Calculated properties

SrTl2Pb in P4/mmm by r²SCAN → mean atomic volume 30.7 A^3/atom
Li3(CN2)(N3) in Cmme by r²SCAN → mean atomic volume 12.8 A^3/atom
yttrium diselenide in P4/nmm, No. 129 by r²SCAN → mean atomic volume 22.9 A^3/atom
lithium radium phosphide LiRaP in P63/mmc, No. 194 by r²SCAN → mean atomic volume 27.6 A^3/atom
SnSbTe in P3m1 by GGA-PBEsol → mean atomic volume 30.8 A^3/atom
thorium rhodium hydride ThRhH6 in R-3m, No. 166 by GGA-PBEsol → mean atomic volume 8.2 A^3/atom
Nb2S3Cl4 in P1, No. 1 by r²SCAN+rVV10 → mean atomic volume 23.4 A^3/atom
lanthanum diselenide in P21/c, No. 14 by r²SCAN → mean atomic volume 26.4 A^3/atom
LiCuHfSe3 in Cmc21 by GGA-PBE → mean atomic volume 21.6 A^3/atom
ordered Sn0.5Ge0.5RuSe in Pm, No. 6 by r²SCAN+rVV10 → mean atomic volume 18.4 A^3/atom
RbIn4Bi3 intermetallic in P4/mmm, No. 123 by r²SCAN+rVV10 → mean atomic volume 34.0 A^3/atom
InAsO4 in Cmcm by GGA-PBE → mean atomic volume 13.8 A^3/atom
barium magnesium carbonate in R-3, No. 148 by r²SCAN → mean atomic volume 12.2 A^3/atom [experiment: BaMg(CO3)2 (R32): volume 12.19 Å³/atom (diffraction)]
SiAsCl in Pmn21, No. 31 by rev-vdW-DF2 → mean atomic volume 24.9 A^3/atom
palladium indium germanide Pd5InGe in P4/nmm, No. 129 by r²SCAN → mean atomic volume 16.1 A^3/atom
TiSiS4 in C2/m by r²SCAN+rVV10 → mean atomic volume 21.0 A^3/atom
γ-manganese dioxide in C2/m, No. 12 by HSE → mean atomic volume 9.6 A^3/atom [experiment: volume 9.73 Å³/atom (diffraction)]
potassium cadmium antimonide KCdSb in P4/nmm, No. 129 by r²SCAN+rVV10 → mean atomic volume 31.4 A^3/atom
barium aluminum titanium selenide BaAl2TiSe6 in P1, No. 1 by GGA-PBE → mean atomic volume 28.2 A^3/atom
cadmium metaarsenate in P-31m, No. 162 by r²SCAN → mean atomic volume 11.1 A^3/atom [experiment: volume 10.91 Å³/atom (293 K, diffraction)]
rubidium magnesium scandium fluoride RbMgScF6 in F-43m, No. 216 by r²SCAN → mean atomic volume 14.7 A^3/atom
CaSn3 in Pm-3m by r²SCAN → mean atomic volume 26.7 A^3/atom [experiment: volume 26.49 Å³/atom (diffraction)]
La2CuFeO6 in Fm-3m by r²SCAN+U → mean atomic volume 11.6 A^3/atom
lithium cobalt fluoride Li2CoF4 in Cmmm, No. 65 by r²SCAN+U → mean atomic volume 10.4 A^3/atom
barium bismuth tin oxide Ba2BiSnO6 in Fm-3m, No. 225 by r²SCAN → mean atomic volume 15.4 A^3/atom
YCuSe2 in P3m1 by r²SCAN → mean atomic volume 23.1 A^3/atom
rock-salt scandium monoselenide in Fm-3m, No. 225 by r²SCAN → mean atomic volume 20.4 A^3/atom [experiment: volume 20.09 Å³/atom (diffraction)]
Sc2MgTl intermetallic in Fm-3m, No. 225 by GGA-PBEsol → mean atomic volume 21.9 A^3/atom
strontium bismuth iodide SrBiI in P21/m, No. 11 by r²SCAN+rVV10 → mean atomic volume 35.4 A^3/atom
Ra2H in P3m1 by r²SCAN+rVV10 → mean atomic volume 45.1 A^3/atom
CaCu2Si2 in I4/mmm by r²SCAN → mean atomic volume 16.1 A^3/atom [experiment: volume 16.32 Å³/atom (diffraction)]
RbInSi2Te6 in P1 by r²SCAN+rVV10 → mean atomic volume 35.4 A^3/atom